Measurements on unstrained GeO2 (rutile, P42/mnm) find a band gap of 4.68 eV (10 K, optical absorption). GW (G0W0 from PBE) predicts that rutile GeO2 [P42/mnm] (-1.5% biaxial strain in the (001) plane) has a calculated VBM–CBM gap of 3.24 eV.

Experiment gives NaInS2 (R-3m) a band gap of 2.3 eV. PBE predicts that NaInS2 [I-42d] has a calculated VBM–CBM gap of 2.17 eV.

PBE gives InAlO₃ [R32] (+0.5% biaxial strain in the (0001) plane) a calculated VBM–CBM gap of 2.51 eV.

optB88-vdW predicts that Mo₂SeTe₃ [P3m1] (-3% uniaxial strain along [0001], other dimensions held) has a calculated VBM–CBM gap of 0.40 eV.

Measurements on unstrained CsF (rocksalt, Fm-3m) find a band gap of 9.9 eV. GW (G0W0 from PBE) predicts that rock-salt CsF (+3% biaxial strain in the (001) plane) has a calculated VBM–CBM gap of 8.07 eV.

PBE0 predicts that InAlAsBi [R3m] (on the lattice of InAlAsSb) has a calculated VBM–CBM gap of 0.73 eV.

r2SCAN predicts that MgCd₃Se₄ [Amm2] (-3% uniaxial strain along [100]) has a calculated VBM–CBM gap of 1.34 eV.

HSE06@PBE predicts that Y2HfGeO7 [Cm] (+1.6% uniaxial strain along [010], other dimensions held) has a calculated VBM–CBM gap of 6.00 eV.

HSE06 gives CdZnSeTe [P3m1] (+2.25% biaxial strain in the (11-20) plane, other dimensions held) a calculated VBM–CBM gap of 1.32 eV.

GW (G0W0 from LDA) predicts that Ga₂CS [P3m1] has a calculated VBM–CBM gap of 1.69 eV.

PBE predicts that RhSi [P2₁/c] (-1.5% biaxial strain in the (100) plane) has a calculated VBM–CBM gap of 0.00 eV.

revPBE predicts that K₂SeBr₆ [Fm3̄m] (+0.5% biaxial strain in the (001) plane) has a calculated VBM–CBM gap of 1.51 eV.